DFT results

DFT (PBEsol) run on ZrTi3Mo4Si8 (C2) finished: cell length a = 5.917 Å, cell length b = 10.24 Å, lattice constant c = 8.433 Å
RPBE run on YSc2InN4(100) surface (I-4m2), 11.6 Å film finished: conduction band minimum below the vacuum level = 2.22 eV
DFT (PBE) run on YIn2Cu3O6 (C2/m), (010) surface, 15.2 Å film (remark: doubtful: it includes the strain energy of another functional's geometry) finished: surface energy = 0.77 J/m²
r2SCAN meta-GGA run on TiTaAl6 (P4/mmm), Sn_Al (next to 8 Al, 2 Ta and 2 Ti), 1 in 24 finished: cell length a = 3.841 Å, lattice constant c = 8.580 Å, mean dopant–neighbour distance over the 12 closest atoms = 2.882 Å, volume change per atom = 1.258 %
vdW-DF-C09 run on MgMnGe(100) surface (P4/nmm), 3.9 Å film finished: density of states within about 0.2 eV of the Fermi energy = 0.763 states/eV per atom, DOS spin polarization near EF = -6.03 %, maximum site-projected spin moment = 3.380 Bohr magnetons
PBE+D3(BJ) run on tolbachite (copper dichloride) (C2/m), isolated sheet, 2 layers finished: conduction band minimum below the vacuum level = 6.43 eV
r2SCAN meta-GGA run on Hf3ZrN4 (Imm2), (100) surface, 7.8 Å film finished: electron work function = 4.11 eV
revPBE+D3(BJ) run on gold(111) surface, 21.2 Å film finished: theoretical band gap = 0.00 eV [experiment: bulk Au (Fm-3m): band gap 0 eV (a metal, no gap)]
PET-OMat-S (machine-learned potential) run on Hf3SnC4 (P-43m) finished: G_Hill = 39.54 GPa, Young's modulus E in the Hill approximation = 108.2 GPa, largest normal-mode wavenumber at the simulation cell's Brillouin-zone center = 667.5 1/cm, mixing enthalpy with respect to F-43m HfC and F-43m SnC = 69.12 meV atom⁻¹
DFT (PBEsol) run on Cd2HgS3 (Cm), Sb_S (next to 2 Cd and 2 Hg), 1 in 15 finished: theoretical E_gap (HOMO-LUMO) = 0.000 eV
PBE+D4 run on beta-gallium monosulfide (P6_3/mmc), isolated sheet, 1 layer finished: ionisation energy = 6.37 eV [experiment: GaS (P63/mmc): ionisation energy 6.5 eV (ultraviolet photoemission in ultrahigh vacuum)]
LAK run on Au2AgSn3 (P-6m2) finished: theoretical band gap = 0.00 eV
r2SCAN meta-GGA run on scheelite-type strontium molybdate(VI), neutral V_Sr, 24-atom cell finished: cell spin magnetic moment = 2 Bohr magnetons, maximum site-projected spin moment = 0.440 Bohr magnetons
PBE0 run on thallium bismuth disulfide (R-3m) finished: theoretical band gap = 1.65 eV [experiment: band gap 0.4 eV]
MACE-MPA-0 (machine-learned potential) run on ordered Sn0.2Si0.8C (P3m1), N_C (site 3 of 5), 1 in 15 finished: ΔE_sub = -0.84 eV
r2SCAN+D4 run on lithium orthoarsenate (Pmn2_1), neutral Li_i, 32-atom cell, from the pure elements (remark: doubtful: it includes the strain energy of another functional's geometry) finished: formation enthalpy = 1.28 eV
rev-vdW-DF2 run on Hf4N3 (R3m), Zr_Hf (site 2 of 4), 6.25% Zr (remark: doubtful) finished: density of states within about 0.4 eV of the Fermi energy = 0.422 states/eV per atom
DFT (PBEsol) run on RhB (P63/mmc), S substituting for B, 1 in 16 finished: density of states within about 0.4 eV of the Fermi energy = 0.225 states/eV per atom
DFT (PBE) run on zinc silicon nitride (R-3m) finished: theoretical band gap = 2.14 eV
optB88-vdW run on zincblende Si0.5Ge0.5 (F-43m) finished: V/N = 22.2 Å³/atom
PW91 run on marcasite-type ruthenium diantimonide (Pnnm) (remark: doubtful: it includes the strain energy of another functional's geometry) finished: formation energy per atom = -0.23 eV per atom [experiment: formation enthalpy -50.39 kJ/mol, or -0.1741 eV/atom (powder, high-temperature direct synthesis calorimetry)]
r2SCAN meta-GGA run on cubic Laves phase SrPt2, neutral H_i, 24-atom cell, Pt-rich finished: formation enthalpy = 0.29 eV
DFT (PBEsol) run on KSrCO3F (P-6m2), (11-20) surface, 7.8 Å film finished: theoretical smallest direct gap = 3.650 eV [experiment: bulk KSrCO3F (P-6m2): optical gap 6.36 eV (single crystal, UV transmission cut-off wavelength)]
SevenNet-l3i5 (machine-learned potential) run on HfMoCN (P3m1), (11-20) surface, 4.5 Å film finished: surface energy = 2.24 J/m²
optB86b-vdW run on dithallium oxide (R-3m), isolated sheet, 2 layers finished: ionisation energy = 4.89 eV
DFT (PBEsol) run on RbTmS2 (R-3m), neutral V_Tm, 28-atom cell finished: average outward displacement of the defect's nearest neighbors = 0.236 Å, greatest distance moved by any host atom = 0.259 Å
DFT (PBEsol) run on NaLiAl2O4(010) surface (C2/m), 5.7 Å film finished: surface energy = 1.59 J/m²
PET-MAD-S 1.6 (machine-learned potential) run on ordered Cd0.5Zn0.5Se(11-20) surface (P3m1), 10.3 Å film finished: surface energy = 0.31 J/m²
PBE0@PBE run on Mg2SnBr6 (C2/m), isolated sheet, 2 layers finished: ionisation energy = 7.09 eV
DFT (PBEsol) run on InAl2GaO6 (R3) finished: CBM effective mass = 0.29 m_e
DFT (PBE) run on Ca3MgTe8 (R-3) (remark: doubtful) finished: CBM effective mass = 0.87 m_e
HSE06@PBE run on caesium hafnium chloride(111) surface (Fm-3m), 11.9 Å film finished: ionisation energy = 7.81 eV